Simulation summary

orthorhombic Bi2CsF7 [Cmmm] (P = 5 GPa) was studied in HSE06+BSE, where its binding energy E_bind of the lowest momentum-direct exciton equals 1.053 eV, its lowest dipole-allowed exciton energy equals 3.951 eV and its 589 nm refractive index with excitonic contributions included equals 1.917.

Within r²SCAN+D3(BJ), tetragonal Hf3Te2 [I4/mmm] (+0.75% isotropic strain within the (001) plane) (remark: without LO-TO splitting) is found to have a maximum zone-center phonon frequency (no LO-TO splitting) of 177 cm-1.

stannite Cu2ZnGeSe4 [I-42m] (-2.4% uniaxial strain along [100]) was studied in DFT-r2SCAN, where its volume per atom equals 21.6 Å³ per atom. When unstrained Cu2ZnGeSe4 (I-42m) is measured, the volume is 21.73 Å³/atom (diffraction).

SrMg2N2 [P-3m1] was studied in DFT-r2SCAN, where its C33 equals 201.7 GPa, its C44 equals 86.92 GPa, its ν_H equals 0.195, its longitudinal wave speed c_L in a polycrystal equals 7.388 km s⁻¹, its transverse elastic wave velocity in the polycrystal equals 4.548 km s⁻¹ and its Debye temperature from elastic wave velocities equals 615.0 K.

Within DFT-r2SCAN, trigonal La2Cs2SSe3 [P3m1] (+1.5% isotropic strain within the (0001) plane) is found to have a lattice strain perpendicular to the (0001) planes of -1.032 %.

LaFe2In2B [P4/mmm] was studied in PET-OMat-S (machine-learned potential), where its bulk modulus equals 89 GPa.

Within rVV10, alpha-nitrogen (N) is found to have a volume per atom of 19.7 Å³ per atom.

CuAg3 [Pm-3m] was studied in PET-OMAD-S (machine-learned potential), where its volume per atom equals 15.4 Å³ per atom.

Within HSE03, tetragonal magnesium germanium phosphide [P-4m2] (under uniaxial strain of -1.5% in the [100] direction) is found to have a calculated bandgap energy of 0.74 eV. Experimentally, unstrained MgGeP2 (sphalerite, F-43m) has a band gap of 2.0 eV.

rhombohedral PbSrNa2I6 [R3] was studied in PBEsol+D3, where its volume per atom equals 38.7 Å³ per atom.

Within DFT-r2SCAN, triclinic AgSeO4 [P-1] is found to have an E_form of -0.45 eV/atom.

trigonal Ac2NOBr [P3m1] was studied in DFT-r2SCAN, where its average high-frequency dielectric constant equals 4.668 and its isotropically averaged refractive index n(λ → ∞) equals 2.160.